formula  space group  case  functional  remark  result  experiment
HfI$_6$Ru  P-31m  -1.5% biaxial strain in the (0001) plane  LDA  -  lowest ω$_{opt}$(Γ) (< 0 if imaginary) -49.61 cm⁻¹  -
ordered LaSn$_{0.25}$Ge$_{0.75}$  Cm  -2% biaxial strain in the (010) plane  r²SCAN  -  lowest ω$_{opt}$(Γ) (< 0 if imaginary) 62.32 cm⁻¹  -
ordered Ba$_{0.5}$Sr$_{0.5}$N$_3$Cl  Pm  -  GGA-PBEsol  -  cell volume per atom 17.6 A^3/atom  -
CO$_3$Rb  R-3c  -  SevenNet-l3i5 (machine-learned potential)  -  ΔH$_f$ -1.47 eV per atom  -
pyrite-type CoPS  -  -  r²SCAN  -  cell volume per atom 13.2 A^3/atom  -
Sr2SiGeO6  P21  -  GGA-PBEsol  -  ΔH$_f$ -2.69 eV per atom  -
GaO$_3$Sc  Pcca  -  HSE  -  calculated band gap E$_g$ 5.37 eV  -
BaCuP  P63/mmc  -  LDA  -  ΔH$_f$ -0.79 eV per atom  -
Ti2VSi3  Amm2  +0.8% biaxial strain in the (100) plane  PET-OMat-S (machine-learned potential)  -  lowest ω$_{opt}$(Γ) (< 0 if imaginary) 145.3 cm⁻¹  -
Cl$_2$HgO$_2$SnSr  Cm  -  r²SCAN  -  S-wave velocity of the polycrystalline material 1.709 km s⁻¹; Debye temperature derived from elastic moduli 204.5 K  -
BaSn$_2$  Pnma  -  PET-OMAD-S (machine-learned potential)  -  ΔH$_f$ -0.59 eV per atom  -
O$_8$PdSrV$_2$  P-3  -  r²SCAN  -  static dielectric constant κ 17.0  -
Co$_6$Ge$_3$Ti$_2$Zr  Immm  -  LDA  doubtful: it includes the strain energy of another functional's geometry  ΔH$_f$ -0.53 eV per atom  -
C$_3$GeSi$_5$Sn$_3$  Cm  +3% biaxial strain in the (001) plane  r²SCAN  -  lowest ω$_{opt}$(Γ) (< 0 if imaginary) 102.2 cm⁻¹  -
W  Pm-3n  -1.5% biaxial strain in the (001) plane  GGA-PBEsol  -  cell volume per atom 15.6 A^3/atom  unstrained W (Pm-3n): volume 16.42 Å³/atom (diffraction)
HfAg2In  P2/m  -  GGA-PBEsol  -  density 10.98 g/cm3; ⟨d$_{NN}$⟩ 2.781 Å; lattice parameter a 2.915 Å; unit-cell edge length b 4.683 Å; unit-cell parameter c 5.651 Å; interaxial angle β in the conventional cell 94.22 °  -
CdSnPAs  I212121  -  PET-OMAD-S (machine-learned potential)  -  cell volume per atom 26.5 A^3/atom  -
WS3  Im-3  -  GGA-PBEsol  -  cell volume per atom 18.3 A^3/atom  -
Sr2GaGe  Amm2  on the lattice of Ca2GaGe  GGA-PBEsol  doubtful  total EPC strength λ 0.334; electron MFP at 300 K 3.557 nm  -
Ag$_3$LiS$_2$Se$_2$Ti  Cmm2  -  GGA-PBEsol  -  cell volume per atom 23.1 A^3/atom  -
CdO$_4$S  I-4  -  GGA-PBEsol  without LO-TO splitting  highest optical phonon frequency at Γ 1072 cm⁻¹  -
HgTlF6  P-1  -  BEEF-vdW  -  ΔH$_f$ -1.46 eV per atom  -
CoGaPtTi  I-4m2  -  GGA-PBEsol  without LO-TO splitting  highest optical phonon frequency at Γ 287 cm⁻¹  -
CdCu$_2$PbS$_2$Se$_2$  C2  +2.4% shear strain between [010] and [100]  HSE  -  ΔE vs. the undeformed cell 1.379 meV/atom; shearing stress (τ) 0.770 GPa  -